1. InGaAl2P4 (Pm), -0.75% uniaxial strain along [010]: r²SCAN unit-cell parameter a 6.470 Å, unit-cell edge length b 3.895 Å, c-axis length 13.67 Å, density ρ 3.495 g/cc, mean nearest-neighbor separation 2.381 Å, shortest center-to-vertex distance in the P coordination polyhedron 2.351 Å
2. Br₃Cs₂F₃In₂ (No. 160): WC average electron effective mass 0.59 mₑ
3. MnFePd3Ni3 (P4mm): GGA-PBEsol magnetic moment 1.2 Bohr magnetons per atom
4. RbLaHf2O6 (P4/mmm): GGA-PBE (remark: doubtful) average electron effective mass 1.10 mₑ
5. N₈Si₃Zr₃ (No. 5): GLLB-SC average electron effective mass 0.77 mₑ
6. Ge₃O₈Pb (No. 65): MACE-MPA-0 (machine-learned potential) polycrystalline shear modulus in the Voigt-Reuss-Hill approximation 95.71 GPa, modulus of elasticity (Hill average) 242.2 GPa
7. Pt: EAM (force field) atomic volume 15 Å³ per atom; vs experiment: volume 15.09 Å³/atom (diffraction)
8. Au₃Sb₄Y₃ (No. 220), (001) in-plane biaxial strain of -1.2%: PET-MAD-S 1.6 (machine-learned potential) atomic volume 24 Å³ per atom; vs experiment: unstrained Au3Sb4Y3 (I-43d): volume 23.66 Å³/atom (diffraction)
9. AlFeLa₂O₆ (No. 123), P = 6 GPa: WC (remark: doubtful) magnetic moment 0.2 Bohr magnetons per atom
10. InSb₃Se₂Te₄ (No. 8): LDA calculated energy band gap 0.0 eV
11. GeSi (No. 51), (010) in-plane biaxial strain of -2%: GGA-PBEsol (remark: doubtful: the gap is so narrow that the bands may be crossed or inverted) calculated direct band gap 0.245 eV
12. Al₂As₅Ga₂In (No. 8), +2% [010] uniaxial strain: GGA-PBE average electron effective mass 0.04 mₑ
13. In₃Sn₂ (No. 69), (001) in-plane biaxial strain of +1.6%: LDA density of electronic states g(E) within roughly 0.2 eV on either side of the Fermi level 0.496 states/eV per atom, average in-plane normal stress (+ tensile, − compressive) 0.440 GPa
14. Al₂O₆SrTi (No. 123): GGA-PBEsol average electron effective mass 0.88 mₑ
15. PtS₄Zr (No. 12): HSE06@PBE calculated energy band gap 1.1 eV
16. GaIn₂O₆Sc (No. 146): r²SCAN polycrystalline shear modulus in the Voigt-Reuss-Hill approximation 80.43 GPa, modulus of elasticity (Hill average) 211.1 GPa, C11 329.5 GPa, C12 161.4 GPa, C13 118.9 GPa
17. CdMnSe₂ (No. 166), +1.5% [0001] uniaxial strain: MACE-MPA-0 (machine-learned potential) atomic volume 22 Å³ per atom
18. CuS (No. 131), ε = +1% along [110], all other strain components zero: GGA-PBE calculated energy band gap 0.0 eV
19. AlAs₂Ga (No. 156): r²SCAN+D3(BJ) direction-averaged hole mass m_h (harmonic mean) 0.195 mₑ
20. AlInSe₃ (No. 194): SevenNet-0 (machine-learned potential) frequency of the lowest Γ-point optical mode (negative values denote imaginary frequencies) 28.82 1/cm
21. C15 YIr2 (Fd-3m), -1% biaxial strain in the (001) plane: MACE-MPA-0 (machine-learned potential) frequency of the lowest Γ-point optical mode (negative values denote imaginary frequencies) 76.86 1/cm
22. AlGaInP₃ (No. 156): GGA-PBE average electron effective mass 0.13 mₑ
23. C₂RuTa (No. 174): revPBE E_form 0.4 eV/atom
24. GeSiSn₂ (No. 115), (001) in-plane biaxial strain of +0.5%: PBE+D3 atomic volume 29 Å³ per atom
25. Cr₂InO₈V (No. 12): PBE+U magnetic moment 0.2 Bohr magnetons per atom
26. CdTe₅ (No. 53), -0.5% [010] uniaxial strain: PBE+D3(BJ) unit-cell parameter a 7.903 Å, unit-cell edge length b 6.087 Å, c-axis length 7.680 Å, density ρ 6.746 g/cc, mean nearest-neighbor separation 3.006 Å, shortest center-to-vertex distance in the Cd coordination polyhedron 3.043 Å
27. N₃TiZr₂ (No. 71): PET-OMat-S (machine-learned potential) bulk modulus 240 GPa
28. Se₃W (No. 113): HSE06@PBE calculated direct band gap 1.783 eV
29. CTiW (No. 160): GGA-PBE density of electronic states g(E) within roughly 0.2 eV on either side of the Fermi level 0.707 states/eV per atom, average electron speed at the Fermi level 2.582 10⁵ m/s, isotropically averaged Drude plasma energy 3.030 eV, bare in-plane plasma frequency ω_p,ab 2.923 eV, c-axis unscreened plasma energy 3.233 eV, (ρλ)_avg over directions 14.25 10⁻¹⁶ Ω m²
30. Sb₂Te₃, two-dimensional structure, in-plane strain: -0.5%, biaxial: PET-OMAD-S+D3(BJ) (machine-learned potential) frequency of the lowest Γ-point optical mode (negative values denote imaginary frequencies) 46.65 1/cm
31. NbMo2CrN4 (P2/m), +3% biaxial strain in the (100) plane, other dimensions held: GGA-PBE (remark: doubtful) density of electronic states g(E) within roughly 0.2 eV on either side of the Fermi level 0.586 states/eV per atom, elastic strain energy 46.31 meV atom⁻¹, average in-plane normal stress (+ tensile, − compressive) 22.59 GPa
32. HfO₆Pb₂Ti (No. 160): GGA-PBEsol frequency of the lowest Γ-point optical mode (negative values denote imaginary frequencies) -67.46 1/cm, average ε_∞ 6.901, n_∞ (orientational average) 2.627, signed birefringence (n_ε − n_ω) -0.072